Simulation summary

SevenNet-0 (machine-learned potential) predicts that monoclinic Ca$_2$Cu$_3$PdGe$_2$P$_2$ (#5) (+1.6% isotropic strain within the (001) plane) has a strain energy E$_s$ of 1.986 meV/atom and a ⟨σ$_∥$⟩ (tension positive) of 1.182 GPa.

When UCu2Si2 (I4/mmm) is measured, the volume is 15.75 Å³/atom (diffraction). MACE-MPA-0 (machine-learned potential) predicts that tetragonal UCu$_2$Si$_2$ (#139) has a V/N of 15.8 Å³/atom.

DFT (PBEsol) gives hexagonal ZrPo (#194) (under uniaxial strain of +1.5% in the [1-100] direction, other dimensions fixed) (remark: without LO-TO splitting) a maximum zone-center phonon frequency (no LO-TO splitting) of 170 1/cm.

hybrid DFT (HSE06) gives orthorhombic CoNiAgCu (#25) ([001] axis strained uniaxially by +1%) a density of states N(E) averaged over approximately E$_F$ ± 0.2 eV of 0.309 states/eV per atom, a spin polarisation in the vicinity of the Fermi level of -33.78 % and a max. atomic spin moment m$_s$ of 2.185 Bohr magnetons.

PBEsol+DMFT predicts that monoclinic RhTeCl (#12) (strained +3.6% in shear between [001] and [010]) has a max. long-lived d moment (PM state) of 0.020 Bohr magnetons and a maximum instantaneous local moment of a d shell of 1.145 Bohr magnetons.

HSE06+D3(BJ) gives trigonal NbWS$_2$Se$_2$ (#164) a density of states N(E) averaged over approximately E$_F$ ± 0.4 eV of 0.304 states/eV per atom.

TASK predicts that rhombohedral CsBiS$_2$ (#160) has an effective mass of electrons of 0.31 m_e.

DFT (PBEsol) gives tetragonal NpS$_2$ (#129) (remark: without LO-TO splitting) a maximum zone-center phonon frequency (no LO-TO splitting) of 297 1/cm.

r²SCAN+D4 predicts that monoclinic C$_6$H$_6$S$_6$ (#14) (under uniaxial strain of +2.4% in the [010] direction, other dimensions fixed) has a hole conductivity effective mass (directional harmonic mean) of 3.609 m_e.

DFT (r2SCAN) gives V2MoO8 (P1) (P1 order) a density of 3.868 g/cm³, an avg. NN distance r$_{NN}$ of 1.714 Å, a unit-cell parameter a of 5.345 Å, a b of 5.384 Å and a lattice parameter c of 9.923 Å.

PET-OMAD-S (machine-learned potential) gives hexagonal CdMoN$_2$ (#186) a lowest q = 0 optical phonon frequency ν$_{opt}$ (minus sign if imaginary) of 34.42 1/cm.

GW (G0W0@r²SCAN) gives AsS2 (C2/m) a calculated E$_g$^dir of 2.218 eV.

hybrid DFT (HSE06) predicts that monoclinic BaCoSeSO$_8$ (#8) (up-up-down spin configuration) has a magnetization M of 0.08 μB/atom.

r²SCAN+D3(BJ) predicts that triclinic C$_{10}$H$_4$Cl$_5$NO$_2$S (#2) ([001] axis strained uniaxially by -1%) (remark: without LO-TO splitting) has a maximum zone-center phonon frequency (no LO-TO splitting) of 3205 1/cm.

HSE12 gives Hg3MgS4 (Amm2) (+3.6% shear strain between [001] and [010]) a calculated bandgap of 1.43 eV.

vdW-DF predicts that thiourea (CH4N2S) (Pnma) (at 6 GPa) has an effective mass of electrons of 1.24 m_e.

EAM (force field) predicts that trigonal Co$_5$Pd$_4$Ni (#156) has a lowest q = 0 optical phonon frequency ν$_{opt}$ (minus sign if imaginary) of 33.75 1/cm.

DFT (PBEsol) predicts that rhombohedral NaUO$_4$ (#166) (+2.4% isotropic strain within the (0001) plane) has a lowest q = 0 optical phonon frequency ν$_{opt}$ (minus sign if imaginary) of 112.8 1/cm.

M06-SX predicts that tetragonal Gd$_2$MoO$_6$ (#121) (external pressure of 16 GPa) has a max. atomic spin moment m$_s$ of 6.883 Bohr magnetons.

When WS2 (P63/mmc) is measured, the Young's modulus is 302.4 GPa (monolayer). r²SCAN+rVV10 predicts that 2H-tungsten disulfide (#194) has an arithmetic mean of the Voigt and Reuss shear moduli of 43.33 GPa, a VRH-averaged elastic modulus E of 105.2 GPa, an elastic stiffness coefficient c$_{11}$ of 255.7 GPa, an elastic stiffness coefficient c$_{12}$ of 59.70 GPa and an elastic stiffness coefficient c$_{13}$ of 10.53 GPa.

In experiments on FeGe2 (I4/mcm), the ordered moment is 1 μB (for Fe, 4.2 K, approximate). DFT (r2SCAN) gives CuAl2-type iron digermanide a density of states N(E) averaged over approximately E$_F$ ± 0.2 eV of 0.392 states/eV per atom, a spin polarisation in the vicinity of the Fermi level of -9.74 % and a max. atomic spin moment m$_s$ of 2.006 Bohr magnetons.

DFT (r2SCAN) predicts that Ce2S2Te (P-3m1) (on the lattice of Lu2S2Te) has a magnetization M of 0.40 μB/atom.

TM predicts that monoclinic Sr$_2$WTiO$_6$ (#12) has a V/N of 12.4 Å³/atom.

DFT (r2SCAN) predicts that tetragonal TaFe$_6$Ga (#123) has a density of states N(E) averaged over approximately E$_F$ ± 0.2 eV of 0.420 states/eV per atom, a spin polarisation in the vicinity of the Fermi level of -53.05 % and a max. atomic spin moment m$_s$ of 2.365 Bohr magnetons.